Computed values

Ga1 O6 Sc3 (space group R3) by HSE06 → calculated minimum direct band gap 6.191 eV
C2 Si1 Ti1 (space group R3m), -0.8% [11-20] uniaxial strain by PBEsol → calculated minimum direct band gap 1.346 eV
rock-salt ZrC by PBEsol → electronic DOS in a window of about ±0.2 eV centered on the Fermi energy 0.154 states/eV per atom, ⟨v_F⟩ 5.583 10⁵ m/s, isotropic shear modulus μ (Hill approximation) 171.0 GPa, Young's modulus E in the Hill approximation 413.5 GPa, second-order elastic constant C11 499.2 GPa, second-order elastic constant C12 105.2 GPa [experiment: shear modulus 172 GPa (single crystal, 298 K), Young's modulus 400 GPa (298 K), C11 472 GPa (cubic, single crystal, 298 K), C12 98.7 GPa (single crystal, 298 K, carbon-deficient, ZrC0.89 to ZrC0.94)]
SiGe (space group P3m1) by PBEsol → calculated bandgap 0.4 eV [experiment: Si0.5Ge0.5 (alloy, amorphous): optical gap 1.45 eV (film, hydrogenated a-Si,Ge:H, about 50 at.% Ge, glow discharge, Tauc plot)]
Co8 Ge1 N1 (space group P-42m) by PET-OMat-S (machine-learned potential) → volume 12 Å³ per atom
Li4CuF5 (space group R-3m) by PBE (remark: doubtful) → harmonic mean of the directional hole effective masses 5.545 m₀
Ca1 Cd1 Ge1 P2 (space group P6_3mc), +1% [11-20] uniaxial strain by SevenNet-l3i5 (machine-learned potential) (remark: without LO-TO splitting) → highest optical phonon frequency at Γ 265 cm^-1
Hf1 O2 (space group Pca2_1), (001) in-plane biaxial strain of -3.6%, no out-of-plane cell relaxation by PBE → mean nearest-neighbour distance 2.036 angstrom, d_min(Hf–first shell) 2.006 angstrom, d_max from Hf to its first coordination shell 2.182 angstrom
Y2Sc4InN7 (space group Cm), -2.25% uniaxial strain along [100], other dimensions held by PET-OMAD-S (machine-learned potential) → E(ε) − E(0) 6.865 meV atom⁻¹, longitudinal stress in uniaxial tension (+) or compression (−) -8.335 GPa
wurtzite CdS by PBEsol → isotropic shear modulus μ (Hill approximation) 17.32 GPa, Young's modulus E in the Hill approximation 47.52 GPa, second-order elastic constant C11 85.99 GPa, second-order elastic constant C12 52.67 GPa, second-order elastic constant C13 45.37 GPa [experiment: shear modulus 15 GPa, Young's modulus 45 GPa, C11 84.32 GPa (hexagonal, single crystal), C12 53.2 GPa, C13 48 GPa (greenockite, single crystal)]
Hf2 Nb1 O8 Ti1 (space group P2), under uniaxial strain of +1.5% in the [010] direction, other dimensions fixed by r2SCAN → net spin moment 0.1 μB/atom
O1 S1 Yb2 (space group P4/mmm), biaxially strained by -1% in the (001) plane by PBE (remark: 4f levels left out) → E(ε) − E(0) 2.427 meV atom⁻¹, direction-averaged in-plane stress σ_ip (positive for tension) -2.197 GPa
hcp Mg (space group P6_3/mmc), biaxially strained by +1% in the (0001) plane by PBEsol → electronic DOS in a window of about ±0.2 eV centered on the Fermi energy 0.415 states/eV per atom, ⟨v_F⟩ 10.00 10⁵ m/s, E(ε) − E(0) 1.032 meV atom⁻¹, direction-averaged in-plane stress σ_ip (positive for tension) 0.747 GPa
Ag1 Al1 Cu2 (space group R-3m) by r2SCAN (remark: doubtful: it includes the strain energy of another functional's geometry) → E_f -0.1 eV atom⁻¹
Bi1 O4 Se2 Y3 (space group Amm2), biaxially strained by +1% in the (010) plane by revPBE (remark: doubtful: the k-points may have missed a band edge, or a crossing of bands) → harmonic mean of the directional hole effective masses 0.718 m₀
wurtzite ZnSe, biaxially strained by -1.2% in the (10-10) plane by PBE → volume 23 Å³ per atom [experiment: unstrained ZnSe (P63mc): volume 22.39 Å³/atom (diffraction)]